DFT results

Compound; Space group; System; Functional; V/N [Å3/atom]; measured
wurtzite gallium mononitride; P63mc, No. 186; +2% axial strain in the [1-100] direction; DFT (LDA); 11.6; unstrained GaN (P63mc): volume 11.52 Å³/atom (diffraction)
R8 elemental silicon; R-3, No. 148; +2% biaxial strain parallel to (0001); DFT (LDA); 18.1; unstrained Si (Fd-3m): volume 20.02 Å³/atom (diffraction)
Nb3Mo3CuAl; R3, No. 146; -; DFT (PBE); 16.1; -
LaNi2Ge2; I4/mmm, No. 139; -; DFT (PBE); 17.9; -